DFT results

Crystal, Symmetry, System, Functional, Result, measured
LaSH, P-6m2, -, HSE06, CBM effective mass 0.34 m0, -
NaHSe, P21/m, +1.5% shear strain between [001] and [010], HSE06, computed Eg^dir 3.491 eV; directionally averaged hole effective mass (harmonic mean) 0.720 m0; total energy per atom referenced to zero strain 0.080 meV per atom; shear component of the stress tensor 0.088 GPa, -
β-NbPt₃, -, "(010) biaxial strain, ε = -3.6%", r²SCAN, unit cell dimension a 4.721 Å; b-axis length 5.796 Å; lattice parameter c 9.011 Å; ρ 18.59 g/cm³; average nearest-neighbor distance 2.693 Å; shortest bond length from Pt to its first coordination sphere 2.660 Å, NbPt3 (P21/m): b = 5.537 Å (on the paper's own axes)
tetragonal silver nickel tin sulfide (Ag₂NiSnS₄), I4̄, -, optB88-vdW, net magnetization 0.00 μB/atom, -
monoclinic Ga₃Al₃Sb₂PAs₃, Cm, "uniaxial ε_[100] = +3%, ε⊥ = 0", HSE06, computed Eg^dir 1.573 eV; directionally averaged hole effective mass (harmonic mean) 0.196 m0; total energy per atom referenced to zero strain 8.584 meV per atom; uniaxial stress (tension positive) 3.845 GPa, -
antiperovskite Sr₃SnO, -, -, optB88-vdW, atomic volume 27.2 A^3/atom, -
cubic Ir-Ni compound IrNi₇, Fm3̄m, -, GGA-PBEsol, B0 242 GPa, -
tetragonal Ba₂MnZn₂As₂O₂, I4/mmm, ferromagnetic configuration, r²SCAN, net magnetization 0.54 μB/atom, -
cubic thallium vanadium nitride (TlVN₂), Fd3̄m, -, r²SCAN, CBM effective mass 0.27 m0, -
orthorhombic C₆H₁₅Cl₃CuN₂O, Pna2₁, -, rVV10, longest O bond length in the first coordination shell 1.000 Å, -
trigonal potassium lutetium iron chloride (KLuFeCl₆), P312, -, SevenNet-l3i5 (machine-learned potential), atomic volume 28.9 A^3/atom, -
hexagonal calcium gold arsenide (CaAuAs), P6̄m2, -, r²SCAN, density of electronic states g(E) within roughly 0.2 eV on either side of the Fermi level 0.235 states/eV per atom; ⟨vF⟩ 4.451 10⁵ m/s; modulus of rigidity (Hill average) 28.26 GPa; polycrystalline Young's modulus (Hill) 74.59 GPa; elastic tensor component C11 150.2 GPa; elastic tensor component C12 90.41 GPa, -